{"compound": "Ag3F10K4", "space_group": "I4/mmm, #139", "method": "r2SCAN", "mean atomic volume [Å³/atom]": 16.7}
{"compound": "Y2Ru2Ir3B4", "space_group": "Fmmm", "method": "r2SCAN", "mean atomic volume [Å³/atom]": 13.7}
{"compound": "Bi2Cu2O4S2Zr", "space_group": "I4/mmm, #139", "method": "r2SCAN", "mean atomic volume [Å³/atom]": 14.5}
{"compound": "F8GdLi2Tm", "space_group": "I-4, #82", "method": "r2SCAN", "mean atomic volume [Å³/atom]": 11.9}
{"compound": "FrBiMnCl6", "space_group": "P312", "method": "r2SCAN+U+rVV10", "mean atomic volume [Å³/atom]": 35.2}
{"compound": "Na3Sc3Se8Zr", "space_group": "R-3m, #166", "method": "r2SCAN", "mean atomic volume [Å³/atom]": 24.4}
{"compound": "plumbous oxide", "space_group": "Pnma, #62", "experiment": "PbO (P4/nmm): volume 19.83 Å³/atom (295 K, diffraction)", "method": "r2SCAN+rVV10", "mean atomic volume [Å³/atom]": 18.8}
{"compound": "Ba2GaLaTe5", "space_group": "P-1, #2", "method": "r2SCAN+rVV10", "mean atomic volume [Å³/atom]": 36.7}